compound	space group	lab value	method	total magnetic moment per atom [Bohr magnetons per atom]
NiFe	R-3m	NiFe (alloy, Fm-3m): saturation moment per atom 1.64 μB (magnetic induction)	LDA	1.5